DFT results

Crystal, Symmetry, Case, measured, Functional, Remark, Result
ordered In0.5Ga0.5AlSe3, "R3, #146", uniaxial [11-20] strain of +2%, -, PBEsol, -, average lateral strain -0.600 %
AgGaTe2, I-42d, -, band gap = 1.32 eV, PBEsol+D3(BJ), -, calculated minimum direct energy gap 0.410 eV
Ge2NCl, -, "isolated sheet, biaxial in-plane strain ε = +2%", -, PBE, -, "E(ε) − E(0) 1.612 meV atom⁻¹; average in-plane stress σ2D (+ tensile, − compressive) 0.763 N/m"
Sn3Ge2Si, "P3m1, #156", -, -, revPBE, -, atomic volume 30.2 Å³ per atom
VSnS2Te2, "P-6m2, #187", -, -, PBE+D3(BJ), -, density 6.005 g/cm³; mean distance to the closest neighbouring atom 2.659 Å; unit-cell edge length a 3.576 Å; unit-cell parameter c 12.21 Å; avg. NN distance at the Sn site (6 neighbors) 2.630 Å
ordered Zr0.5Ti0.5Cu, "Pmma, #51", -, -, EAM (force field), doubtful: it relaxed to a cell whose proportions differ from the given one's by over 8%, atomic volume 15.5 Å³ per atom
Pb2ZrTiO6, Pmm2, +0.5% biaxial strain in the (100) plane, -, LDA, -, atomic volume 13.3 Å³ per atom
zinc-blende GaN, F-43m, +2.4% biaxial strain in the (001) plane, unstrained GaN (P63mc): volume = 11.52 Å³/atom (diffraction), LDA, -, atomic volume 11.4 Å³ per atom
Ni2In3, P-3m1, on the lattice of Pd2In3, -, MS2, -, N(E) within ~0.2 eV of EF 0.370 states/eV per atom
SnZnO2, P4mm, -, -, rVV10, without LO-TO splitting, top zone-centre optical mode 500 cm^-1
IrPtGeSi, "Pm, #6", -, -, PBEsol, -, N(E) within ~0.2 eV of EF 0.155 states/eV per atom
BiIn, "P4/nmm, #129", -, -, MS2, -, N(E) within ~0.2 eV of EF 0.253 states/eV per atom
ordered BaZr0.5Ti0.5O3, "Pmm2, #25", sheared by +1.5% between the [001] and [100] axes, -, PBE, "doubtful: the cells may differ in a second way, such as a distortion that only some of them made, so their differences needn't come from the stated change", calculated minimum direct energy gap 3.076 eV
tetragonal MoSi2, -, uniaxial [110] strain of +1.6%, unstrained MoSi2 (I4/mmm): volume = 13.42 Å³/atom (diffraction), PBEsol, -, atomic volume 13.5 Å³ per atom
AlGaInN3, "Cc, #9", "uniaxial ε_[010] = +1.6%, ε⊥ = 0", -, PBE0, -, calculated minimum direct energy gap 3.303 eV
WTa2N3, "P-62m, #189", -, -, PBEsol, -, formation energy per atom -1.04 eV/atom